At the DFT-PBEsol level, Sr2Cr3As2O2 in I-4m2, tetragonal (biaxially strained by -2% in the (001) plane) shows a density of electronic states g(E) within roughly 0.2 eV on either side of the Fermi level of 0.570 states/eV per atom, a spin polarization near the Fermi level of 49.22 %, a maximum local spin moment of 2.658 μ_B, an E(ε) − E(0) of 5.998 meV per atom and an average in-plane normal stress (+ tensile, − compressive) of -2.854 GPa. Experimentally, unstrained Sr2Cr3As2O2 (I4/mmm) has an ordered moment of 3.34 μB (for Cr, neutron powder diffraction). At the DFT-HSE06 level, ordered Ga0.625Sc0.375N in P3m1, trigonal shows a calculated smallest valence-to-conduction band gap at the same k-point of 3.397 eV. According to DFT-r2SCAN, Sn2SiGeO8 in I-4m2, tetragonal (remark: without LO-TO splitting) has a top zone-centre optical mode of 970 cm^-1. At the DFT-r2SCAN level, half-Heusler DyPtSb shows a mean atomic volume of 23.9 Å³ per atom. According to DFT-r2SCAN, Co7Al in Fm-3m has a density of electronic states g(E) within roughly 0.2 eV on either side of the Fermi level of 0.669 states/eV per atom, a spin polarization near the Fermi level of -63.52 % and a maximum local spin moment of 1.913 μ_B. At the r2SCAN+D3(BJ) level, BeZn3S4 in P-4m2 shows an E_f of -1.07 eV atom⁻¹. At the RPA@r2SCAN level, SrPt5 in P6/mmm, hexagonal shows an E_f of -0.52 eV atom⁻¹. According to DFT-HSE06, Ni2In-type MnCoGe (biaxially strained by +2.4% in the (10-10) plane) has a density of electronic states g(E) within roughly 0.2 eV on either side of the Fermi level of 0.364 states/eV per atom, a spin polarization near the Fermi level of -22.42 %, a maximum local spin moment of 4.020 μ_B, an E(ε) − E(0) of 9.711 meV per atom and an average in-plane normal stress (+ tensile, − compressive) of 4.675 GPa. Experiment gives MnCoGe (hexagonal Ni2In-type, P63/mmc) an ordered moment of 2.4 μB (for Mn, NMR). According to optB88-vdW, Ag2ZnI4 (silver zinc iodide) in P-42m, tetragonal has an elastic constant C13 of 17.50 GPa, an elastic constant C33 of 24.44 GPa, an elastic constant C44 of 7.99 GPa, a Poisson's ratio (Voigt–Reuss–Hill average) of 0.369, a longitudinal wave speed cL in a polycrystal of 2.171 km/s and a shear sound speed (polycrystalline) of 0.988 km/s. According to DFT-r2SCAN, Sc3As2Se in Immm has a D_calc of 4.920 g/cc, an average nearest-neighbour interatomic distance of 2.703 Å, an a-axis length of 3.866 Å, a b lattice parameter of 5.464 Å, a lattice constant c of 11.62 Å and a ⟨d⟩ from the As site to its 6 NNs of 2.716 Å. At the GW (G0W0 from r2SCAN) level, Sn2Ge2STe3 in Pm shows a calculated band gap Eg of 0.71 eV. At the DFT-r2SCAN level, YLu3Zn2In2 in I4mm shows a density of electronic states g(E) within roughly 0.4 eV on either side of the Fermi level of 0.546 states/eV per atom, a maximum phonon frequency at Γ (simulation cell) of 174.8 cm^-1 and an alloy formation enthalpy from the P4/mmm parent compounds Y2ZnIn and Lu2ZnIn of 1.303 meV per atom. At the DFT-PBEsol level, ordered Sc0.5Al0.5N in C2/m, monoclinic shows a calculated band gap Eg of 1.45 eV. At the PET-OMAD-S+D3(BJ) (machine-learned potential) level, SiS2 in P21/c shows a mean atomic volume of 20.9 Å³ per atom. In experiments on SiS2 (I-42d), the volume is 21.34 Å³/atom (diffraction). According to mBEEF, Pt2CdGa in P4/mmm, tetragonal has a mean atomic volume of 15.6 Å³ per atom. At the HISS level, NiSnO3 (nickel(II) stannate) in R-3, rhombohedral shows a calculated band gap Eg of 4.63 eV. According to HISS, ordered MnS0.75Se0.25 in Cm, monoclinic (remark: not the ground state) has a net spin moment of 2.50 μB per atom. At the DFT-r2SCAN level, Ga3AlPAs3 in R3m, rhombohedral (at 4 GPa) (remark: without LO-TO splitting) shows a top zone-centre optical mode of 405 cm^-1. According to DFT-HSE06, pyrochlore Lu2V2O7 (at 6 GPa) (remark: doubtful) has a calculated band gap Eg of 2.05 eV. At the DFT-HSE06 level, wurtzite beryllium monoxide in P63mc, hexagonal (-1% uniaxial deformation along [11-20]) shows a calculated smallest valence-to-conduction band gap at the same k-point of 9.588 eV. When unstrained BeO (P63mc) is measured, the band gap is 10.6 eV. At the DFT-r2SCAN level, LiIn3As2Te2 in P-4m2, tetragonal shows a frequency of the lowest Γ-point optical mode (negative values denote imaginary frequencies) of 38.47 cm^-1. At the DFT-r2SCAN level, cubic perovskite BaFeO3 shows a mean atomic volume of 12.2 Å³ per atom. Experimentally, BaFeO3 (R3m) has a volume of 13.08 Å³/atom (293 K, diffraction). According to WC, Zr4CO3 in P2/m, monoclinic has a density of electronic states g(E) within roughly 0.2 eV on either side of the Fermi level of 0.330 states/eV per atom. According to RPA@r2SCAN, RhCu in R-3m, rhombohedral has an E_f of 0.05 eV atom⁻¹.